Task: estimate the PBE result for IrCoNiAl3 (space group P3m1).
Answer: magnetic moment per atom 0.15 μ_B/atom

Q: What does PBE give for Ce2Zn17 (space group R-3m)?
A: The magnetic moment per atom is 0.08 μ_B/atom.

Task: estimate the PBE result for CsCl-type CdGd (space group Pm-3m).
Answer: magnetic moment per atom 3.79 μ_B/atom

Task: estimate the r2SCAN result for TiVO3 (space group R3c) (+2% biaxial strain in the (10-10) plane, other dimensions held).
Answer: magnetic moment per atom 0.00 μ_B/atom

Task: estimate the PBE+D4+U result for Pr3CdC (space group Pm-3m).
Answer: magnetic moment per atom 1.36 μ_B/atom

Q: What does PBE give for Ni3Fe (space group I4/mmm) (+1.5% uniaxial strain along [110], other dimensions held)?
A: The magnetic moment per atom is 1.15 μ_B/atom.
In experiments on unstrained Ni3Fe (Cu3Au type, Pm-3m), the saturation moment per atom is 1.2 μB (ordered, approximate).

Task: estimate the r2SCAN+rVV10 result for AlMn (space group P4/mmm) (remark: not the ground state; doubtful: it relaxed to a cell whose proportions differ from the given one's by over 8%).
Answer: magnetic moment per atom 0.00 μ_B/atom

Task: estimate the r2SCAN result for Co3O12Rh4Sr (space group Im-3).
Answer: magnetic moment per atom 0.14 μ_B/atom

Q: What does PBEsol give for As2CoMnNa2 (space group P-4m2) (+0.8% biaxial strain in the (110) plane) (remark: doubtful)?
A: The magnetic moment per atom is 0.25 μ_B/atom.

Task: estimate the PBEsol result for Fe2Pd (space group I4/mmm).
Answer: magnetic moment per atom 1.91 μ_B/atom

Q: What does PW91 give for FeCo3PdNi3 (space group P-4m2)?
A: The magnetic moment per atom is 1.21 μ_B/atom.

Q: What does HSE06 give for MnSe2Zn (space group R3m) (remark: not the ground state)?
A: The magnetic moment per atom is 1.25 μ_B/atom.

Task: estimate the PBE result for NbO4Ru (space group Cmmm) (+1% biaxial strain in the (001) plane).
Answer: magnetic moment per atom 0.12 μ_B/atom

Task: estimate the PBEsol result for CoMn2NiP2 (space group P21/m) (+3% shear strain between [001] and [010]).
Answer: magnetic moment per atom 0.84 μ_B/atom

Q: What does PBEsol give for CdMnSeTe (space group Cm) (-0.5% biaxial strain in the (001) plane)?
A: The magnetic moment per atom is 1.25 μ_B/atom.

Task: estimate the PBE result for CoFeNiPt (space group Pmmm) (at 6 GPa).
Answer: magnetic moment per atom 1.37 μ_B/atom
Experimentally, Fe0.25Co0.25Ni0.25Pt0.25 (alloy, Fm-3m) at ambient pressure has a saturation moment per atom of 1.464 μB (magnetization isotherm at 50 K).

Q: What does BLYP give for Co4NiRh (space group P3m1) (+2.25% uniaxial strain along [1-100])?
A: The magnetic moment per atom is 1.30 μ_B/atom.

Task: estimate the PW91 result for L10 FeNi (+2% biaxial strain in the (001) plane).
Answer: magnetic moment per atom 1.63 μ_B/atom
In the lab, unstrained Fe0.5Ni0.5 (alloy, Fm-3m) shows a saturation moment per atom of 1.65 μB (magnetisation).

Task: estimate the MS2 result for Fe2O6RuTi (space group R3).
Answer: magnetic moment per atom 0.18 μ_B/atom

Q: What does PBEsol give for Mn2OS (space group P-6m2) (at 10 GPa)?
A: The magnetic moment per atom is 1.17 μ_B/atom.

Q: What does vdW-DF2 give for Co4Fe3Pd4Pt (space group Pmm2)?
A: The magnetic moment per atom is 1.43 μ_B/atom.

Task: estimate the PBEsol result for CoFeMnPd (space group P4mm).
Answer: magnetic moment per atom 2.08 μ_B/atom

Task: estimate the PBE result for a 2D sheet of HfSe2Te2V (-2% uniaxial strain along a shortest lattice vector).
Answer: magnetic moment per atom 0.24 μ_B/atom

Q: What does HSE06 give for cubic FeLaO3?
A: The magnetic moment per atom is 1.00 μ_B/atom.
Measurements on FeLaO3 (orthorhombic perovskite, Pnma) find a saturation moment per atom of 0.0088 μB (single crystal, in a saturating field, weak ferromagnetic moment of canted antiferromagnet, bulk).